According to r2SCAN meta-GGA, Y2NiSb (space group Pnma) has a total spin mag. moment incl. SO coupling of 0.57 μB per formula unit.
At the r2SCAN meta-GGA level, K₂NpO₄(O₂) (space group C2/m) shows an electron effective mass at 9° from the c axis of 14 m_e and an effective mass of electrons at an angle of 9° to the normal of the (100) plane of 24 m_e.
At the r2SCAN meta-GGA level, LaPdGa₃Ge (lanthanum palladium gallium germanide) (space group I4mm) shows a K0 of 79 GPa.
According to r2SCAN meta-GGA, Sr₂ErRuO₆ double perovskite has a K0 of 155 GPa.
At the r²SCAN+rVV10 level, K₆Tl₂Sb₃ (potassium thallium antimonide) (space group C2/c) shows an E_hull of 0.0 meV/atom, a cohesive energy (E_coh) of 2.21 eV atom⁻¹, a mass density of 4.17 g/cc and a spin-orbit-corrected formation energy per atom of -0.520 eV atom⁻¹.
At the r2SCAN meta-GGA level, Cs₃La₂YO₆ (cesium lanthanum yttrium oxide) (space group C2/m) shows an electron m* (∥ b) of 0.46 m_e, an effective electron mass at 2° to the a direction of 0.47 m_e and an electron m* at 2° relative to the a–b plane normal of 0.77 m_e.
According to r2SCAN meta-GGA, Ca₃Pt₂Zn₂As₄ (calcium platinum zinc arsenide) (space group P3̄m1) has an unscreened Drude plasma energy of 3.71 eV, a minimum principal-axis bare plasma energy ħω_p,min of 0.47 eV, a lowest bulk plasmon energy of 14.62 eV, a solar absorptance αs (opaque) of 60 %, a light transmittance τv of a 10 nm layer of 55 % and a spectral width of the hyperbolic regime of 0.44 eV.
At the r2SCAN meta-GGA level, intermetallic Pd₂Cu₂Al₃ (space group R3̄m) shows a Fermi-level DOS projected onto Pd 4d orbitals (per eV per Pd atom) of 0.16, a Fermi-level DOS projected onto Cu 3d orbitals (per eV per Cu atom) of 0.081 and a Fermi-level DOS projected onto Al 3p orbitals (per eV per Al atom) of 0.28.
According to r²SCAN+rVV10, LiPb₂BrCl₄ (space group C2/m) has an electron DOS effective mass of 0.42 m_e, a Nc at 300 K of 6.9e+18 cm^-3, an energy distance from the lowest conduction band to the next of 0.45 eV, a hole effective mass of 1.1 m_e, a density-of-states mass md* for holes of 1.1 m_e and a 300 K effective density of valence-band states NV of 2.9e+19 cm^-3.
According to r2SCAN meta-GGA, Rb₃Mg₂CdF₉ (rubidium magnesium cadmium fluoride) (space group P3̄m1) has a volume of 14.5 Å³ per atom.
At the r²SCAN+rVV10 level, C₁₂H₁₁FO₄S (space group P1̄) shows a volume of 10.2 Å³ per atom.
According to r2SCAN meta-GGA, intermetallic TiMnFe (space group Imma) has a zz component of the Ti electric-field-gradient tensor in its principal axis system of 0.83 ×10²¹ V/m², a ηQ(Ti) of 0.91, an absolute value of the nuclear quadrupole coupling constant of titanium of 4.93 MHz, a maximum titanium nuclear quadrupole resonance (NQR) frequency of 0.963 MHz, a zz component of the Mn electric-field-gradient tensor in its principal axis system of -4.32 ×10²¹ V/m² and a ηQ(Mn) of 0.03.
According to r2SCAN meta-GGA, Al₂GeS₄ (space group C2/m) has an elastic tensor component C46 of -15.8 GPa.
At the r2SCAN meta-GGA level, intermetallic NbPd₁₂Al₃ (space group P4/mmm) shows an interband imaginary permittivity ε″ at 0.5 eV of 53, an interband imaginary permittivity ε″ at 0.75 eV of 39, an interband imaginary permittivity ε″ at 1 eV of 34, an interband imaginary permittivity ε″ at 1.25 eV of 36, an interband imaginary permittivity ε″ at 1.5 eV of 39 and an interband imaginary permittivity ε″ at 2 eV of 35.
According to r²SCAN+rVV10, Al₃S₃I (space group Pnma) has an average Bader charge of S of -1.59 e and an average Bader charge of I of -0.71 e.
At the r2SCAN meta-GGA level, intermetallic Mn₂FeAl (space group P4mm) shows a wavelength at the reflectance minimum of 510 nm and a reflectance R(λ_dip) of 50 %.
According to r²SCAN+U+rVV10, KGe₂VCl₈ (space group P1̄) has a saturation magnetisation μ_0M_s of 0.077 T.
At the r2SCAN meta-GGA level, Sc4RuTe (space group P21/m) shows an interband imaginary permittivity ε″ at 3 eV of 15 and an interband imaginary permittivity ε″ at 5 eV of 7.9.
According to r2SCAN meta-GGA, Cu₂NpO₄ (copper neptunium oxide) (space group C2/m) has a saturation magnetisation μ_0M_s of 0.13 T and a P(EF) of 100 %.
According to r2SCAN meta-GGA, intermetallic IrCuSn₄ (space group I4/mcm) has a L* (CIELAB colour) of 82, a CIE a* of -1, a CIELAB b* of 0.00 and a colour coordinate C* (CIELAB) of 1.
According to r2SCAN meta-GGA, TiMo2Sn (space group Ama2) has a ρλ along the worst axis of 42.3 ×10⁻¹⁶ Ω m².
According to r2SCAN meta-GGA, intermetallic Ba₂Au₃Ga (space group Pmm2) has an unscreened Drude plasma energy of 3.77 eV, a minimum principal-axis bare plasma energy ħω_p,min of 3.26 eV, a lowest bulk plasmon energy of 7.63 eV, a quasi-static Q_LSPR (−ε1/ε2) at 633 nm of 0.57, a solar absorptance αs (opaque) of 43 % and a light transmittance τv of a 10 nm layer of 44 %.
According to r2SCAN meta-GGA, Y₂Ni₂Ge (yttrium nickel germanide) (space group C2/c) has a L* (CIELAB colour) of 76, a CIE a* of 3, a CIELAB b* of 2 and a colour coordinate C* (CIELAB) of 3.
According to r2SCAN meta-GGA, TiPd₅Sb (titanium palladium antimonide) (space group P4/mmm) has a free-carrier plasma frequency of 2.29 eV, an rms Fermi velocity ⟨v_F²⟩^(1/2) of 3.31 ×10⁵ m/s, a product of electrical resistivity ρ and carrier mean free path λ of 34.0 ×10⁻¹⁶ Ω m², a minimum plasma frequency of 1.82 eV, a largest principal plasma frequency of 2.49 eV and a resistivity–mean free path product along the best axis of 27.1 ×10⁻¹⁶ Ω m².
According to r2SCAN meta-GGA, Ba2HoNbO6 (space group Fm-3m) has a distance between the nearest niobium and oxygen atoms of 2.00 angstrom, a distance between the nearest holmium and oxygen atoms of 2.22 angstrom and a distance between the nearest barium and oxygen atoms of 2.99 angstrom.
According to r²SCAN+rVV10, SnGeS₂ (space group Pmn2₁) has a Sn 5s orbital occupancy per atom of 1.8, an occupied Sn 5s band centre relative to the VBM of -5.60 eV, a Sn 5p orbital occupancy per atom of 1.8, a Ge 4s orbital occupancy per atom of 1.8, an occupied Ge 4s band centre relative to the VBM of -7.09 eV and a Ge 4p orbital occupancy per atom of 2.0.
At the r²SCAN+U level, tavorite V(PO₄)F shows a hole mass 30° off the bc-plane normal of 16 m_e.
According to r²SCAN+rVV10, BaPd4Bi12 (space group Im-3) has an average Bader charge of Ba of 1.26 e, an average Bader charge of Pd of -0.55 e and an average Bader charge of Bi of 0.08 e.
At the r2SCAN meta-GGA level, Y2PdAg6 (space group C2/m) shows an average Bader charge of Y of 1.69 e, an average Bader charge of Pd of -0.92 e and an average Bader charge of Ag of -0.41 e.
At the r2SCAN meta-GGA level, Nb4AuSnB2 (space group P-6m2) shows an E_f of -0.43 eV atom⁻¹.
According to r2SCAN meta-GGA, intermetallic Pd₆AuZn (space group C2/m) has a L* (CIELAB colour) of 84, a CIE a* of 0.00, a CIELAB b* of 5 and a colour coordinate C* (CIELAB) of 5.
According to r2SCAN meta-GGA, cubic Sr2Si (space group Fm-3m) has a volume of 37.0 Å³ per atom. As measured, Sr2Si (Pnma) has a volume of 33.35 Å³/atom (diffraction).